DFT results

| crystal | space group | case | theory | calculated energy gap [eV] | experiment |
|---|---|---|---|---|---|
| RhNi4 | I4/m | (101)-oriented surface, 9.0 Å slab | r2SCAN+rVV10 | 0.00 | - |
| InGa2AlP2As2 | Fmm2 | - | r2SCANh | 1.92 | - |
| TaVSi | P4/nmm | (100)-oriented surface, 12.3 Å slab | HSE06 | 0.00 | - |
| TiPo | P63/mmc | (11-20)-oriented surface, 7.4 Å slab | HSE06 | 0.00 | - |
| Sr6MgAg | - | slab cut parallel to the (100) plane, ~9 Å thick ({110} of the parent tetragonal lattice), outermost Mg replaced by Zn | HSE06 | 0.00 | - |
| lanthanum lutetium oxide | P3m1 | (11-20)-oriented surface, 7.5 Å slab | HSE06@PBE | 4.33 | LaLuO3 (Pnma): optical gap = 5.6 eV (at an unstated temperature, on a single crystal) |
| B19 VPt | - | (001)-oriented surface, 19.0 Å slab | r2SCAN+SOC | 0.00 | - |
| Sc2Zn2Sn | P4/mbm | (100)-oriented surface, 6.8 Å slab | HSE06 | 0.00 | - |
| LaPtAlSi2 | I4mm | (100) surface, 10.9 Å film | HSE06 | 0.00 | - |
| YZrTiNi9 | R3m | - | HSE06 | 0.00 | - |
| Pd5Zn4Al | P4/mmm | - | HSE06 | 0.00 | - |
| Cu2CdHg3Ga2Se8 | C2 | - | HSE06 | 0.68 | - |